Calculated properties

## 3R-MoS2 (space group R3m)
r2SCAN+D4 results
volume: 18 Å³/atom
measured: volume 17.61 Å³/atom (diffraction)

## Li₂MgSiSe₄ (space group #14)
r2SCAN+rVV10 results
volume: 24 Å³/atom

## NaSnCl₃ (space group #160)
r²SCAN results
volume: 33 Å³/atom

## Na₂PdC₂ (space group #123)
r²SCAN results
volume: 15 Å³/atom

## MoReO4Cl2 (space group P21/m)
r2SCAN+rVV10 results
volume: 21 Å³/atom

## TlSmSe₂ (space group #166)
PBE results
volume: 31 Å³/atom

## ZrFeBe₂ (space group #166), no spin
r²SCAN results
volume: 12 Å³/atom

## TiNiZn₂ (space group #225)
r²SCAN results
volume: 13 Å³/atom

## La₂Cr₃O₉ (space group #12)
r²SCAN results
volume: 12 Å³/atom

## Sr₂ScOsO₆ (space group #123)
r²SCAN results
volume: 13 Å³/atom

## Na₂PdH₂ (space group #139)
r²SCAN results
volume: 14 Å³/atom

## Sc₂Ti₃C₅ (space group #12)
PBE results
volume: 11 Å³/atom

## Cs2As4O7 (space group C2)
r²SCAN results
volume: 21 Å³/atom

## Ba4Mg3(CO3)6(C2O4) (space group P-1)
PBE0 results
volume: 13 Å³/atom

## NbOs (space group #221)
r²SCAN results
volume: 16 Å³/atom

## Ag₃F₈ (space group #2)
r²SCAN results
volume: 15 Å³/atom
measured: Ag3F8 (P21/c): volume 13.71 Å³/atom (diffraction)

## GdHS (space group #187)
PBE results
volume: 16 Å³/atom

## CsTl₂CrTe₃ (space group #6)
r²SCAN results
volume: 41 Å³/atom

## KLaTe₂ (space group #166)
r²SCAN results
volume: 39 Å³/atom
measured: volume 38.36 Å³/atom (diffraction)

## Ta₄Be₂C₃N₃ (space group #166)
r²SCAN results
volume: 10 Å³/atom

## Na2ZnSn5 (space group I-42d)
PBE results
volume: 29 Å³/atom

## PbFCl-type CaBrF (space group #129)
HSE06 results
volume: 22 Å³/atom

## NaMnSe2 (space group C2/m)
r²SCAN results
volume: 22 Å³/atom

## LaMn₂BiO (space group #63)
r2SCAN+rVV10 results
volume: 21 Å³/atom

## K2PtAt6 (space group P4/mnc)
r2SCAN+rVV10 results
volume: 40 Å³/atom

## chalcopyrite LiInTe2 (space group I-42d)
HSEsol results
volume: 32 Å³/atom

## K₃As (space group #225)
r2SCAN+rVV10 results
volume: 32 Å³/atom
measured: K3As (P63/mmc): volume 36.99 Å³/atom (diffraction)

## Sr₂MnReO₆ (space group #14)
r²SCAN results
volume: 13 Å³/atom

## Gd3TlC (space group Pm-3m)
r²SCAN results
volume: 25 Å³/atom

## SrCa2Cl6 (space group Immm)
r2SCAN+rVV10 results
volume: 26 Å³/atom

## tetragonal Bi₄Ti₃O₁₂
r²SCAN results
volume: 13 Å³/atom
measured: Bi4Ti3O12 (Fmmm): volume 12.97 Å³/atom (diffraction)

## LuMo₆AsS₇ (space group #1)
r²SCAN results
volume: 20 Å³/atom